First-principles data

Formula; Symmetry; System; Functional; Remark; Result; experiment
WSeTe; P-6m2, #187; (0001) in-plane biaxial strain of +1.5%, no out-of-plane cell relaxation; PBE+D3(BJ); doubtful; directionally averaged hole effective mass (harmonic mean) 0.585 m_e; -
VNbO4; Cmmm, #65; -; GGA-PBEsol; -; net spin moment 0.30 μB per atom; -
RuCoPtNi; Pmmm, #47; -; r2SCAN meta-GGA; doubtful: it includes the strain energy of another functional's geometry; formation energy from the elements 0.02 eV per atom; -
NbW2Mo2Si10; Fmmm, #69; (100) in-plane biaxial strain of +1.6%, no out-of-plane cell relaxation; PET-OMAD-S (machine-learned potential); -; "strain energy per atom 10.99 meV/atom; average in-plane stress (σxx + σyy)/2 (tensile > 0) 7.760 GPa"; -
Cd6SiGeO2; Imm2; -; r2SCAN meta-GGA; doubtful: it includes the strain energy of another functional's geometry; formation energy from the elements -0.19 eV per atom; -
cubic caesium lead chloride; -; -; GGA-PBEsol; -; theoretical smallest direct gap 1.840 eV; -
zinc-blende SiGe; -; -; GGA-PBE; -; volume per atom 21.9 A^3/atom; -
zinc-blende ZnSe; F-43m; -; HSE06 hybrid DFT; -; theoretical smallest direct gap 2.488 eV; band gap 2.7 eV (zincblende, 298 K)
alpha-anhydrous magnesium sulfate; -; -; r2SCAN meta-GGA; -; volume per atom 10.9 A^3/atom; volume 11.03 Å³/atom (300 K, diffraction)
AlBiFe2O6; R3; on the lattice of ScBiFe2O6; GGA-PBEsol; -; "DOS(EF) 0.582 states/eV per atom; electron spin polarization in an energy window around EF -100 %; max. atomic spin moment ms 3.664 Bohr magnetons"; -
Rb2Se3; Cmc21; -2.25% uniaxial strain along [010], other dimensions held; vdW-DF-C09; -; "directionally averaged hole effective mass (harmonic mean) 1.054 m_e; strain energy per atom 1.666 meV/atom; stress along the uniaxial loading direction (positive for tension) -0.767 GPa"; -
Sc5AlN6; C2/m; +0.8% biaxial strain in the (001) plane; GGA-PBE; -; "strain energy per atom 1.642 meV/atom; average in-plane stress (σxx + σyy)/2 (tensile > 0) 3.174 GPa"; -